Formula & Space group & Method & Result & expt. \\
\hline
B5N4As & Imm2 & r2SCAN & density of states within about 0.2 eV of the Fermi energy 0.015 states/eV per atom & - \\
zircon-type HfSiO$_4$ & - & PBEsol & static dielectric constant ε$_0$ 12.0 & static permittivity = 9.71 (powder, LCR meter at 1 MHz) \\